Crystal; Symmetry; Case; measured; Method; Remark; Result
CdMgSe4Zn2; #111; Cd_Zn× defect, 32-atom supercell; -; WC; -; "calculated widest gap near the Fermi level 1.075 eV; calculated gap between filled and empty levels 1.075 eV"
Mo2SSe3; #156; -; -; DFT (LDA); -; "calculated widest gap near the Fermi level 0.726 eV; calculated gap between filled and empty levels 0.726 eV"
HfO4V; #31; -; -; DFT-PBE; doubtful; calculated widest gap near the Fermi level 1.004 eV
MoS4W; #164; W_Mo× defect, 48-atom supercell; undoped MoS4W (alloy, P63/mmc): band gap 1.4 eV (photoluminescence at ambient conditions); hybrid DFT (HSE06); -; "calculated widest gap near the Fermi level 1.366 eV; calculated gap between filled and empty levels 1.366 eV"
LaYAl2O6; R32; -; -; DFT-PBE; -; "calculated widest gap near the Fermi level 4.623 eV; calculated gap between filled and empty levels 4.623 eV"
Ca2MoO8W; #5; -; -; PBE0@PBE; -; "calculated widest gap near the Fermi level 5.815 eV; calculated gap between filled and empty levels 5.815 eV"
B3 CTi; -; -; -; DFT (r2SCAN); -; "calculated widest gap near the Fermi level 0.671 eV; calculated gap between filled and empty levels 0.671 eV"
Ge4SSe3; -; nanosheet; -; hybrid DFT (HSE06); -; "calculated widest gap near the Fermi level 1.425 eV; calculated gap between filled and empty levels 1.425 eV"